Simulation summary

Formula; Symmetry; Case; Method; Volume [Å^3/atom]; experimental value
MoZrSi; Fmmm; -; HSE06; 16.1; -
CuInTe2; I-42d; -2% uniaxial strain along [100]; PBEsol; 29.4; unstrained CuInTe2 (I-42d): volume 29.33 Å³/atom (diffraction)